Lattice constant c: theory against experiment

tetragonal spinel LiZnNbO4
- expt.: 8.427 Å (tetragonally distorted spinel)
- calculated, DFT-PBE: 8.464 Å
- calculated, DFT-r2SCAN: 8.356 Å
- calculated, DFT-HSE06: 8.384 Å
- calculated, PBE0: 8.38 Å
- calculated, DFT (LDA): 8.237 Å

GdCo2Si2 (I4/mmm)
- expt.: 9.803 Å (tetragonal ThCr2Si2 type, powder X-ray diffraction)
- calculated, DFT-PBEsol: 9.74 Å
- calculated, DFT-PBE: 9.809 Å

Sb2Te3 (R-3m)
- expt.: 30.458 Å
- expt.: 30.48 Å (hexagonal)
- expt.: 30.3 Å (tetradymite, 298 K)
- expt.: 30.453 Å (tetradymite type)
- calculated, PBE+D3(BJ): 29.82 Å

proustite (Ag3AsS3)
- expt.: 8.69 Å (proustite)
- expt.: 8.695 Å (proustite, 299 K, X-ray diffraction)
- calculated, DFT-PBEsol: 8.777 Å
- calculated, DFT-r2SCAN: 9.152 Å

Li7VN4 (P42/nmc)
- expt.: 4.882 Å (diffraction)
- calculated, DFT-PBEsol: 4.832 Å
- calculated, DFT-r2SCAN: 4.841 Å

ε-Fe2N-type W2C
- expt.: 4.723 Å (ε-Fe2N type, powder, sintered at 1920 K, composition about WC0.43-0.45, neutron diffraction)
- expt.: 4.721 Å (ε-Fe2N type, powder, quenched from 2370-2670 K, neutron diffraction)
- calculated, DFT-r2SCAN: 4.748 Å
- calculated, DFT-PBE: 4.769 Å
- calculated, DFT-PBEsol: 4.737 Å

scacchite (MnCl2)
- expt.: 17.569 Å (CdCl2 type (C19), 298 K, X-ray powder diffraction)
- expt.: 17.461 Å (rhombohedral, 298 K, hexagonal axes, X-ray powder diffraction)
- calculated, PBE0: 19.9 Å
- calculated, DFT (LDA): 17.05 Å
- calculated, DFT-r2SCAN: 18.17 Å
- calculated, DFT-HSE06: 19.89 Å
- calculated, DFT-PBE: 20.06 Å

HfAu2 (I4/mmm)
- expt.: 8.663 Å (MoSi2 type)
- calculated, DFT (LDA): 8.589 Å
- calculated, PBE0: 8.717 Å
- calculated, DFT-PBE: 8.787 Å
- calculated, DFT-r2SCAN: 8.713 Å
- calculated, DFT-HSE06: 8.539 Å

Li2BaMg2Ge2 (R-3m)
- expt.: 26.14 Å (298 K, diffraction)
- calculated, DFT-PBEsol: 25.93 Å

langasite-type Ca3Ga3Si2NbO14
- expt.: 4.982 Å (single crystal, single-crystal X-ray diffraction)
- expt.: 4.981 Å (langasite type, single crystal, colorless crystal, neutron diffraction)
- calculated, DFT-r2SCAN: 4.98 Å

KAsF6 (R-3m)
- expt.: 7.235 Å (diffraction)
- calculated, DFT-PBEsol: 7.204 Å
- calculated, DFT-HSE06: 7.356 Å

rutile MoO2 (P42/mnm)
- expt.: 2.814 Å (diffraction)
- calculated, DFT-PBEsol: 3.159 Å
- calculated, DFT-r2SCAN: 3.188 Å
- calculated, r2SCAN+D3(BJ): 3.191 Å
- calculated, DFT-PBE: 3.196 Å
- calculated, DFT (LDA): 2.667 Å

Mg2In (P-62m)
- expt.: 3.42 Å (Fe2P type)
- calculated, DFT-r2SCAN: 3.545 Å
- calculated, DFT-PBEsol: 3.416 Å

Te (P3121)
- expt.: 5.928 Å (293 K, selected value from a critical compilation)
- expt.: 5.91 Å (298 K)
- expt.: 5.927 Å (A8, 298 K)
- expt.: 5.88 Å (A8)
- calculated, DFT-r2SCAN: 5.911 Å
- calculated, DFT-PBE: 5.894 Å
- calculated, DFT-HSE06: 5.802 Å
- calculated, rVV10: 6.025 Å

SrCo2Ge2 (I4/mmm)
- expt.: 10.681 Å (polycrystal, powder X-ray diffraction)
- calculated, DFT-PBEsol: 10.71 Å
- calculated, DFT-r2SCAN: 10.98 Å

Na3AuO3 (P42/mnm)
- expt.: 4.506 Å (single crystal, X-ray diffraction)
- calculated, DFT-PBEsol: 4.526 Å